{"compound": "In3Al2N2P3", "space_group": "Imm2, #44", "method": "r²SCAN+rVV10", "average electron effective mass [m_e]": 0.15}
{"compound": "PtPbAsO6", "space_group": "P312, #149", "system": "neutral interstitial lithium, 27-atom supercell, elemental reference states", "method": "GGA-PBEsol", "defect formation energy [eV]": -3.08}
{"compound": "CsCl-type VRu", "system": "substitutional rhodium impurity at the vanadium site, 1/16 substitution", "method": "r²SCAN+SOC", "near-Fermi-level density of states (DOS, window half-width ≈ 0.4 eV) [states/eV per atom]": 1.137}
{"compound": "HfTiN", "space_group": "P3m1, #156", "system": "(11-20) surface plane, slab thickness = 12.4 Å", "method": "r²SCAN+SOC", "work function φ [eV]": 3.16}
{"compound": "CaPtAl2", "space_group": "R3m", "system": "Hf substituting for Ca, 1 in 8", "method": "WC", "near-Fermi-level density of states (DOS, window half-width ≈ 0.4 eV) [states/eV per atom]": 0.429}
{"compound": "PdCuZn2", "space_group": "P4/mmm", "system": "neutral Pd vacancy, 32-atom cell, from the pure elements", "method": "rev-vdW-DF2", "remark": "doubtful: it includes the strain energy of another functional's geometry", "defect formation energy [eV]": 1.45}
{"compound": "CoB", "space_group": "Pnma", "method": "r2SCAN meta-GGA", "near-Fermi-level density of states (DOS, window half-width ≈ 0.2 eV) [states/eV per atom]": 0.172}
{"compound": "Ag2PdF4", "system": "(010)-oriented film, thickness t ≈ 9 Å (ordered-cell indices), H substitution at the outermost F sites", "method": "r2SCAN meta-GGA", "CBM depth below vacuum [eV]": 4.74}
{"compound": "K2InGaTe4", "space_group": "I-4, #82", "method": "SevenNet-0 (machine-learned potential)", "maximum zone-centre phonon frequency ω_max of the modelled cell [cm⁻¹]": 183.0}
{"compound": "anti-ReO3 copper nitride", "system": "substitutional vanadium impurity at the copper site, 1/24 substitution", "method": "GGA-PBEsol", "substitutional energy [eV]": 0.32}
{"compound": "PbSnTe2", "space_group": "R3m", "system": "neutral Sn-on-Pb antisite, 28-atom cell", "method": "r²SCANh", "theoretical largest gap near EF [eV]": 0.903, "theoretical HOMO-LUMO gap [eV]": 0.903}
{"compound": "φ-AgIn2", "space_group": "I4/mcm, #140", "system": "substitutional aluminum impurity at the indium site, dopant: Al, 25%", "method": "SG4", "near-Fermi-level density of states (DOS, window half-width ≈ 0.4 eV) [states/eV per atom]": 0.372}
{"compound": "MnSb2O6", "space_group": "P-31m", "system": "(11-20) surface, 7.8 Å film", "experiment": "MnSb2O6 (P321): band gap = 1.78 eV (nanostructure, photoacoustic spectroscopy)", "method": "HSE06 hybrid DFT", "theoretical energy band gap [eV]": 1.50}
{"compound": "bcc gold", "method": "optPBE-vdW", "near-Fermi-level density of states (DOS, window half-width ≈ 0.4 eV) [states/eV per atom]": 0.291}
{"compound": "HgZn4Te5", "space_group": "R3m", "method": "PET-OMAD-S (machine-learned potential)", "ΔHf [eV per atom]": -0.34}
{"compound": "SnGe11", "space_group": "C2, #5", "system": "substitutional antimony impurity at the germanium site (site 4 of 6), 1/22 substitution", "method": "r²SCAN+SOC", "remark": "doubtful: it includes the strain energy of another functional's geometry", "substitutional energy [eV]": 0.47}
{"compound": "SnBiSe", "space_group": "P3m1, #156", "system": "substitutional lead impurity at the bismuth site (next to 3 Bi and 3 Se), 1/8 substitution", "method": "optPBE-vdW", "theoretical HOMO-LUMO gap [eV]": 0.000}
{"compound": "Sc4SiPS2", "space_group": "I-4m2", "method": "HSE06 hybrid DFT", "remark": "doubtful: it includes the strain energy of another functional's geometry", "ΔHf [eV per atom]": -1.71}
{"compound": "SnSi4CGe4", "space_group": "P1, #1", "method": "PET-MAD-S 1.6 (machine-learned potential)", "G_Hill [GPa]": 59.30, "VRH-averaged elastic modulus E [GPa]": 145.4, "maximum zone-centre phonon frequency ω_max of the modelled cell [cm⁻¹]": 683.2, "energy of mixing ΔE_mix (reference states: Si5CGe4 and Sn5CGe4, both in space group I-4) [meV per atom]": 10.54, "Poisson's ratio from the Hill-averaged bulk and shear moduli": 0.226, "Vickers hardness HV from an empirical formula [GPa]": 8.954}
{"compound": "La13Zn2", "space_group": "P-1", "system": "neutral La vacancy (site 1 of 7), 30-atom cell, La-rich", "method": "r2SCAN meta-GGA", "defect formation energy [eV]": 1.31}
{"compound": "Th2Pd2In", "space_group": "P4/mbm, #127", "system": "substitutional magnesium impurity at the indium site, 1/6 substitution", "method": "PET-OMat-S (machine-learned potential)", "substitutional energy [eV]": 0.46}
{"compound": "Ru2Cu3Al10", "space_group": "P-1", "system": "neutral Al vacancy (site 1 of 5), 30-atom cell, from the pure elements", "method": "GGA-PBEsol", "defect formation energy [eV]": 2.59}
{"compound": "LiZnSc4Ni2", "space_group": "P4/mmm, #123", "method": "vdW-DF-C09", "near-Fermi-level density of states (DOS, window half-width ≈ 0.4 eV) [states/eV per atom]": 0.769}
{"compound": "SrPt3Ga2", "space_group": "P6/mmm", "system": "neutral H interstitial, 36-atom cell, from the pure elements", "method": "GGA-PBEsol", "defect formation energy [eV]": 0.15}